Computed values

We ran DFT-PBE on Ge2AlTaO6 (Fm-3m, no. 225) (remark: doubtful) and found that its hole mass (harmonic mean over directions) is 0.668 m_e.
We ran DFT-PBEsol on delafossite CuInO2 ((11-20) in-plane biaxial strain of +1.5%) (remark: without LO-TO splitting) and found that its highest zone-center phonon is 630 cm⁻¹. Experimentally, unstrained CuInO2 (3-layer polytype, R-3m) has a highest zone-centre phonon of 678 cm⁻¹ (powder, Raman).
We ran PBE+D3 on magnesium zinc oxide (MgZn2O3) (Cm, no. 8) ((100) in-plane biaxial strain of +2.4%) and found that its calculated smallest direct gap is 1.461 eV. Measurements on MgZn2O3 (alloy, P63mc) find a band gap of 3.99 eV (film, optical transmission).
We ran DFT-PBE on MnFeNi2 intermetallic (I-4m2, no. 119) and found that its lattice constant a is 3.553 Å, its lattice constant c is 7.484 Å, its density is 8.023 g/cm³ and its mean distance to the nearest neighbour is 2.512 Å.
When Ge2SiC (R3m, no. 160) is calculated with DFT-r2SCAN, the calculated band gap is 0.00 eV.
We ran PBE+U on Li2Mn3TeO8 (P63mc, no. 186) and found that its calculated gap between filled and empty bands at the mesh's k-points, which can be wider than the band gap (0 if under 0.1 eV) is 0.23 eV.
When Cu (Fm-3m) is calculated with DFT (LDA), the volume is 10.9 Å³ per atom. Experiment gives Cu (Fm-3m) a volume of 11.79 Å³/atom (293 K, diffraction).
We ran DFT (LDA) on hexagonal Co2Ge (P63/mmc) and found that its density of states within about 0.2 eV of the Fermi level is 1.174 states/eV per atom.
We ran PET-OMAD-S (machine-learned potential) on pyrite-type RuO2 (P = 3 GPa) and found that its volume is 9.2 Å³ per atom. When RuO2 (P42/mnm) at ambient pressure is measured, the volume is 10.45 Å³/atom (diffraction).
We ran DFT-r2SCAN on Mg2Cd4Se3Te3 (P3m1, no. 156) (uniaxial strain ε = -1.6% along [11-20]) (remark: doubtful: the differences between the cells may be largely numerical noise or rounding) and found that its hole mass (harmonic mean over directions) is 0.336 m_e.
When cadmium chromium oxide (Cd4Cr2O7) (P63/mmc, no. 194) is calculated with DFT-r2SCAN, the magnetic moment is 0.46 μB per atom.
We ran DFT-PBE on strontium calcium titanium oxide (SrCaTi2O6) (Fm-3m, no. 225) and found that its formation energy is -3.09 eV per atom.
We ran DFT-PBEsol on Cd2TiSiO6 (Fm-3m) and found that its volume is 10.1 Å³ per atom.
We ran DFT-PBE on barium strontium zirconium oxide (BaSrZr2O6) (Imm2, no. 44) and found that its calculated band gap is 3.46 eV.
When hafnium titanium vanadium oxide (HfTi2VO8) (Cmmm, no. 65) is calculated with DFT-PBE (remark: doubtful: the average over energy may be far from the value at the Fermi level itself, and can even change the other way), the density of states within about 0.4 eV of the Fermi level is 0.264 states/eV per atom and the spin polarisation near the Fermi level is 94.44 %.
When a free-standing 2D crystal of vanadium molybdenum sulfide (VMo2S6) is calculated with DFT-PBE, the calculated band gap is 0.00 eV.